| Formula | Space group | Case | Theory | Remark | Result | expt. |
|---|---|---|---|---|---|---|
| Sc3Ir2Co | Cmmm | (010) surface, 6.7 Å film | HSE06 | doubtful | work function Φ 3.86 eV | - |
| monoclinic SrGeN2 | P21/c | neutral O interstitial, supercell of 32 atoms | PBEsol | - | theoretical widest gap in the density of states around E_F 2.351 eV; theoretical E_gap (HOMO-LUMO) 2.351 eV | - |
| tetragonal FeNiAu2 | P4mm | - | HSE06 | - | mean density of states in a window of roughly ±0.4 eV centred on E_F 0.324 states/eV per atom; spin polarization around the Fermi energy -29.76 %; maximum site-projected spin moment 3.473 μ_B | - |
| α-Cu3V2O8 | P-1 | - | EV93 | doubtful | theoretical widest gap in the density of states around E_F 0.635 eV | band gap = 2.18 eV (powder, diffuse reflectance) |
| rhombohedral Ba2LaTaO6 | R-3 | Lu dopant on a Ta site, 1/4 substitution | optB86b-vdW | doubtful: the moment doesn't fit the electron count, so bands are partly filled on this k-mesh | cell spin magnetic moment 1.006 μ_B; maximum site-projected spin moment 0.145 μ_B | - |
| hexagonal Sc4CuC2Sb | P-6m2 | Pb dopant on a Sb site, 1/4 substitution | optB88-vdW | doubtful: it includes the strain energy of another functional's geometry | energy of substitution 0.64 eV | - |
| rhombohedral yttrium monoxide | R-3m | - | r2SCAN | - | ΔH_f -3.16 eV per atom | - |
| VSn2PtS7Te | Cm | - | rMGGAC | - | theoretical bandgap 0.00 eV | - |
| Hf5Te4 | I4/m | Mo substituting for Hf (12-fold site), 20% Mo | rev-vdW-DF2 | - | mean density of states in a window of roughly ±0.4 eV centred on E_F 0.509 states/eV per atom | - |
| monoclinic ScIBr | P21/m | ultrathin sheet, 4-layer slab | rVV10 | doubtful: the cells may differ in a second way, such as a distortion that only some of them made, so their differences needn't come from the stated change | mean density of states in a window of roughly ±0.2 eV centred on E_F 0.755 states/eV per atom | - |
| tetragonal Sc5Au4In (110) | P4/mmm | film thickness 9.5 Å | r2SCAN | - | E_surf 1.17 J m⁻² | - |
| monoclinic Ge7Si4C | Cm | neutral Si vacancy (site 3 of 4), supercell of 36 atoms | r2SCAN | - | avg. 1NN radial relaxation around the defect (+ outward, − inward) -0.285 angstrom; maximum displacement of a host atom from its unrelaxed position 0.544 angstrom | - |
| orthorhombic ordered PbSnSeS0.5Te0.5 | Pmm2 | - | AM05 | doubtful: it includes the strain energy of another functional's geometry | mixing enthalpy with respect to Pmm2 Pb2Sn2S3Te and Pmm2 Pb2Sn2Se3Te -5.520 meV atom⁻¹ | - |
| Ti6VSb2 | P-62m | neutral N interstitial, 27-atom cell, from the pure elements | HSE06 | doubtful: it includes the strain energy of another functional's geometry | formation energy E_f -3.10 eV | - |
| monoclinic In2GaSe3 | C2/m | neutral Ga antisite on the In site (next to 1 In and 3 Se), supercell of 36 atoms | HSE06+D3(BJ) | - | theoretical widest gap in the density of states around E_F 1.684 eV; theoretical E_gap (HOMO-LUMO) 1.684 eV | - |
| trigonal Y2ZrN3 | P-3m1 | - | r2SCAN | - | ΔH_f -1.98 eV per atom | - |
| rhombohedral Cr2Pd2C (10-11) | R-3m | film thickness 9.6 Å | r2SCAN+rVV10 | doubtful: the run may have ended in a false, metastable or unconverged electronic or spin state | total magnetic moment per atom 0.89 Bohr magnetons per atom | - |
| hexagonal BaFeO3 | - | Mn dopant on a Fe site (site 2 of 2), 1/6 substitution | r2SCAN | - | mean density of states in a window of roughly ±0.4 eV centred on E_F 0.171 states/eV per atom; spin polarization around the Fermi energy -87.71 %; cell spin magnetic moment 21 μ_B; maximum site-projected spin moment 3.842 μ_B | - |
| rhombohedral LaAg2Zn (11-20) | R-3m | film thickness 11.4 Å | r2SCAN | - | work function Φ 3.61 eV | - |
| monoclinic Hf2CuGe | P21/m | - | r2SCAN | - | mean density of states in a window of roughly ±0.2 eV centred on E_F 0.700 states/eV per atom | - |
| Y3Si | - | film with its surfaces parallel to the (010) planes, ca. 14 Å thick, outermost yttrium exchanged for scandium | HSE06 | - | work function Φ 3.27 eV | - |
| CaPS3 | P21/c | Ge substituting for P, 1 in 8 | r2SCAN50 | - | theoretical E_gap (HOMO-LUMO) 3.486 eV; cell spin magnetic moment 1 μ_B; maximum site-projected spin moment 0.122 μ_B | - |
| tetragonal gadolinium oxytelluride (101) | I4/mmm | film thickness 3.7 Å | EV93 | - | valence band maximum below the vacuum level 2.97 eV | - |
| ordered Hg0.5Zn0.5S | - | film with its surfaces parallel to the (100) planes, about 10 Å thick, orientation given in the ordered crystal's axes, with tellurium in place of the outermost sulfur | HISS+SOC | - | theoretical bandgap 2.51 eV | - |